Calculated properties

When WOCl4 (I4) is calculated with optB88-vdW, the calculated smallest direct gap is 1.90 eV.
We ran HSE on macedonite (PbTiO3) and found that its calculated smallest direct gap is 3.96 eV.
When MgIn2S4 (Imma) (geometry: r2SCAN) is calculated with DD-RSH-CAM with spin-orbit coupling, the calculated smallest direct gap is 2.38 eV.
In the lab, WSe2 (P63/mmc) shows a smallest direct gap of 1.62 eV (300 K, piezoreflectance). We ran HSE06 with spin-orbit coupling on 2H-WSe2 (P63/mmc) (on the r2SCAN+rVV10 structure) and found that its calculated smallest direct gap is 1.68 eV.
When AgVO2(IO3)2 (Pccn) is calculated with r²SCANh, the calculated smallest direct gap is 2.46 eV.
When Eu2W3O12 (C2/c) is calculated with PBE0, the calculated smallest direct gap is 4.10 eV.
We ran HSEsol on NaYTe4O10 (P42/nbc) and found that its calculated smallest direct gap is 4.54 eV.
When Bi4O3(BO3)2 (P21/c) is measured, the band gap is 3.02 eV. When Bi4O3(BO3)2 (P21/c) is calculated with BLYP, the calculated smallest direct gap is 2.80 eV.
As measured, Pb4(BO3)2(SO4) (P21/c) has a band gap of 4.03 eV (monoclinic). We ran G0W0@r²SCAN, plus r²SCAN's shift by spin-orbit coupling on Pb4(BO3)2(SO4) (P2_1/c) (geometry: r2SCAN) and found that its calculated smallest direct gap is 4.89 eV.
In the lab, AgNbO3 (Pbcm) shows a band gap of 2.8 eV (polycrystal, UV-vis absorption). When orthorhombic perovskite AgNbO3 (Pbcm) is calculated with HSE, the calculated smallest direct gap is 3.38 eV.
We ran BEEF-vdW on Ba6BiB3S12 (P21/c) and found that its calculated smallest direct gap is 2.70 eV.
We ran PBE+U on Fe4O5 (Cmcm) and found that its calculated smallest direct gap is 1.12 eV.
Measurements on CsYHgSe3 (Cmcm) find a band gap of 2.54 eV (orthorhombic, single crystal, (001) face, measured on (001) crystal face). We ran B3LYP on CsYHgSe3 (Cmcm) (cell and ions relaxed in r2SCAN+rVV10) and found that its calculated smallest direct gap is 2.67 eV.
When CsSCN (Pnma) is calculated with HSE06+D3, the calculated smallest direct gap is 5.49 eV.
Measurements on ZnCo2O4 (Fd-3m) find an optical gap of 2.26 eV (film, optical transmission). We ran B3LYP on ZnCo2O4 (Fd-3m) (using the r2SCAN+U-optimized structure) and found that its calculated smallest direct gap is 4.16 eV.
Measurements on Li2GeO3 (Cmc21) find an optical gap of 6.0 eV. We ran HSE on Li2GeO3 (Cmc21) and found that its calculated smallest direct gap is 5.77 eV.
Measurements on ZnS (P63mc) find a band gap of 3.91 eV (2H, 2 K, gap at Gamma). We ran vdW-DF2 on wurtzite ZnS (P6_3mc) and found that its calculated smallest direct gap is 1.57 eV.
In experiments on MgWO4 (P2/c), the optical gap is 4.17 eV (at an unstated temperature, by ultraviolet–visible spectroscopy, on a sample made by solid-state reaction). When wolframite-type MgWO4 (P2/c) (on the r2SCAN structure) is calculated with evGW0, the calculated smallest direct gap is 5.72 eV.
In experiments on Ba5In4Te4S7 (Imm2), the band gap is 2.13 eV (optical absorption edge). We ran DD-r²SCANH with spin-orbit coupling on Ba5In4Te4S7 (Imm2) (cell and ions relaxed in r2SCAN+rVV10) and found that its calculated smallest direct gap is 2.47 eV.
In the lab, LuPO4 (I41/amd) shows an optical gap of 8.6 eV (host exciton creation energy). We ran HSE06+D3 on xenotime-type LuPO4 and found that its calculated smallest direct gap is 8.16 eV.
As measured, Tl6SI4 (P4/mnc) has a band gap of 2.04 eV (direct). When Tl6SI4 (P4/mnc) (on the r2SCAN+rVV10 structure) is calculated with LC-ωPBE, the calculated smallest direct gap is 5.97 eV.
We ran B3LYP on Cu3PS4 (Pmn2_1) and found that its calculated smallest direct gap is 2.60 eV.
Measurements on GeI2 (P-3m1) find a band gap of 2.59 eV (optical measurement). We ran DD-r²SCANH with spin-orbit coupling on CdI2-type GeI2 (P-3m1) (cell and ions relaxed in r2SCAN+rVV10) and found that its calculated smallest direct gap is 2.69 eV.
When FeSO4 (Pnma) is calculated with revPBE+D3 (remark: D3 may have made this false), the calculated smallest direct gap is 0.38 eV.
Measurements on SbI3 (R-3) find a band gap of 2.3 eV. When trigonal SbI3 (cell and ions relaxed in r2SCAN+rVV10) is calculated with mTASK, the calculated smallest direct gap is 2.82 eV.
We ran HSEsol on BSb (F-43m) and found that its calculated smallest direct gap is 3.68 eV.
In the lab, Cu3N (Pm-3m) shows a smallest direct gap of 2.22 eV (film, deposited at N2 flow ratio 0.7, 5.0 Pa, Tauc plot). When Cu3N (Pm-3m) is calculated with HSE, the calculated smallest direct gap is 1.69 eV.
In experiments on YTaO4 (C2/c), the band gap is 5.0 eV (transmittance). When M'-YTaO4 (geometry: r2SCAN) is calculated with HSE, the calculated smallest direct gap is 6.12 eV.
When GaAs (F-43m) is measured, the band gap is 1.42 eV (zincblende, 300 K, spectroscopic ellipsometry). When zinc-blende GaAs (F-43m) (on the r2SCAN structure) is calculated with G0W0@HSE06, the calculated smallest direct gap is 1.66 eV.
When Ce2O3 (P-3m1) is measured, the band gap is 2.4 eV (optical measurement). When Ce2O3 (P-3m1) (using the r2SCAN+U-optimized structure) is calculated with LC-ωPBE, the calculated smallest direct gap is 8.67 eV.
When CrF2 (P2_1/c) is calculated with r²SCAN0, the calculated smallest direct gap is 5.08 eV.
Experiment gives TeO2 (P41212) a smallest direct gap of 3.79 eV (alpha-TeO2 (paratellurite), powder, diffuse reflectance spectroscopy). When α-TeO2 (geometry: r2SCAN) is calculated with CAM-B3LYP, the calculated smallest direct gap is 7.17 eV.